In4NPAs2 [I-4] was studied in DFT-PBEsol, where its elastic tensor component C44 equals 40.67 GPa, its ν_H equals 0.314, its empirically predicted hardness H_V equals 4.630 GPa, its aggregate compressional wave velocity V_P equals 4.436 km s⁻¹, its S-wave velocity of the polycrystalline material equals 2.312 km s⁻¹ and its Debye temperature Θ_D from the average sound velocity equals 268.2 K.

Within mTASK, YCuSnS3 [P21/m, No. 11] is found to have a m_h* (harmonic average over directions) of 0.673 mₑ.

Within DFT-PBEsol, Hf3N4 (hafnium(IV) nitride) [C2/m, No. 12] (-0.75% isotropic strain within the (001) plane) is found to have a calculated band gap E_g of 0.84 eV. When unstrained Hf3N4 (cubic Th3P4 type, I-43d) is measured, the band gap is 1.8 eV (nearly direct; spectroscopy combined with theory, soft X-ray spectroscopy).

La2NiInC [P4/mmm, No. 123] was studied in PET-OMat-S (machine-learned potential) (remark: without LO-TO splitting), where its top zone-centre optical mode equals 704 cm-1.

Within hybrid DFT (HSE06), orthorhombic LaScO3 [Pnma] (+1.2% uniaxial strain along [010]) is found to have a calculated direct band gap of 5.849 eV. In the lab, unstrained LaScO3 (Pnma) shows a band gap of 6.0 eV (onset of optical conductivity).

Within DFT-PBEsol, Sc2InAl2N5 [C2/m] is found to have a static dielectric constant κ of 38.9.

Within AM05, CaHfN2 [I41/amd, No. 141] (remark: doubtful: it includes the strain energy of another functional's geometry) is found to have an E_form of -1.73 eV atom⁻¹.

Within DFT-PBEsol, Ga5P4Sb [R3m, No. 160] (under 3 GPa) (remark: without LO-TO splitting) is found to have a top zone-centre optical mode of 383 cm-1.

Within DFT-PBEsol, CsRbCa2AsSb [P4mm, No. 99] is found to have a mean high-frequency relative permittivity of 6.259, a zero-frequency electronic refractive index (directional average) of 2.502 and an optical birefringence (extraordinary minus ordinary) of -0.082.

Cr4Te3Se5 [R3, No. 146] was studied in DFT-PBEsol, where its net magnetization equals 0.74 μB/atom.

CaZnBi [I4/mmm, No. 139] was studied in HSE12+SOC, where its atomic volume equals 26.4 Å³/atom.

Within DFT-PBEsol, RbScC2S2O4 [P-1, No. 2] is found to have an electron effective mass of 1.03 mₑ.

TaRh [Pmma, No. 51] (keeping the MoRh lattice) was studied in WC, where its average DOS within approximately ±0.2 eV of the Fermi level equals 0.879 states/eV per atom and its mean magnitude of the group velocity on the Fermi surface equals 4.424 10⁵ m/s.

Within DFT-PBEsol, PtAg3 [Pm-3m, No. 221] (remark: without LO-TO splitting) is found to have a top zone-centre optical mode of 188 cm-1.

BeAl2Te3Se [P1, No. 1] (-1.5% uniaxial strain parallel to [100]) was studied in DFT (r2SCAN), where its E_strain equals 0.839 meV/atom and its uniaxial stress (tension positive) equals -0.642 GPa.

Within r2SCAN+rVV10, LaCoNiB2 [I-4m2, No. 119] is found to have an E_form of -0.44 eV atom⁻¹.

Within PET-MAD-S 1.6 (machine-learned potential), Fr2MgTe2 [Ibam, No. 72] is found to have a lowest optical phonon frequency at Γ (imaginary shown as negative) of 29.22 cm-1.

zinc-blende cadmium sulfide (-1% uniaxial strain parallel to [001]) was studied in r2SCAN50, where its calculated direct band gap equals 4.567 eV. Experiment gives unstrained CdS (sphalerite, F-43m) a band gap of 2.42 eV (298 K).

CdSnTe2 [R-3m, No. 166] (keeping the MgSnTe2 lattice) was studied in DFT-PBEsol, where its calculated band gap E_g equals 0.00 eV.

Within r2SCAN+D3(BJ), YScCu2Si2 [Imm2, No. 44] (remark: doubtful: the cell and its end members may not have kept one structure) is found to have a mixing enthalpy with respect to P63/mmc YCuSi and P63/mmc ScCuSi of 27.69 meV/atom.

ScPtP [P-6m2] was studied in hybrid DFT (HSE06), where its elastic tensor component C13 equals 74.72 GPa, its elastic tensor component C33 equals 163.0 GPa, its elastic tensor component C44 equals 50.98 GPa, its ν_H equals 0.365, its aggregate compressional wave velocity V_P equals 4.830 km s⁻¹ and its S-wave velocity of the polycrystalline material equals 2.228 km s⁻¹.

SnCoGe [F-43m] was studied in DFT-PBEsol, where its electron-phonon resistivity at 300 K equals 19.7 micro-ohm cm.

Within hybrid DFT (HSE06), CuHfSn [P63mc] is found to have an average DOS within approximately ±0.2 eV of the Fermi level of 0.293 states/eV per atom.

Within PET-OMat-S (machine-learned potential), Cs3RbTe2 [P-4m2, No. 115] (remark: without LO-TO splitting) is found to have a top zone-centre optical mode of 74 cm-1.

SbO2 (antimony tetroxide) [C2/c, No. 15] (keeping the BiO2 lattice) was studied in hybrid DFT (HSE06), where its calculated band gap E_g equals 2.83 eV. In experiments on unstrained SbO2 (Pna21), the band gap is 3.26 eV (powder, UV-vis absorption at room temperature).

Cd2HgZnSe3S [Pmm2] (-2.4% biaxial strain in the (001) plane) was studied in DFT-PBEsol, where its lowest optical phonon frequency at Γ (imaginary shown as negative) equals 20.13 cm-1.

Within TM, CaAu2Si2 [I4/mmm, No. 139] is found to have an average DOS within approximately ±0.2 eV of the Fermi level of 0.263 states/eV per atom.

Within optB88-vdW, Cu2TiS3 [C2/m] (remark: doubtful: it includes the strain energy of another functional's geometry) is found to have an E_form of -0.93 eV atom⁻¹.

Cu2GaAlTe4 [I-42m] was studied in DFT (r2SCAN), where its E_form equals -0.38 eV atom⁻¹.

TiTa4 [R-3m, No. 166] (-3.6% equibiaxial strain in (0001), other strain components zero) was studied in PBEsol+SOC, where its average DOS within approximately ±0.2 eV of the Fermi level equals 1.504 states/eV per atom.

Within PET-OMAD-S (machine-learned potential), In2SSe2 [Imm2, No. 44] is found to have an arithmetic mean of the Voigt and Reuss shear moduli of 13.68 GPa, an E_VRH of 34.24 GPa, a ν_H of 0.251, an aggregate compressional wave velocity V_P of 2.856 km s⁻¹, a S-wave velocity of the polycrystalline material of 1.646 km s⁻¹ and a Debye temperature Θ_D from the average sound velocity of 180.1 K.

TaNbP2 [Pmm2, No. 25] (-1.5% isotropic strain within the (010) plane) was studied in r2SCAN+rVV10+SOC, where its average DOS within approximately ±0.2 eV of the Fermi level equals 0.090 states/eV per atom, its E_strain equals 7.878 meV/atom and its mean in-plane normal stress in the tension-positive convention equals -5.406 GPa.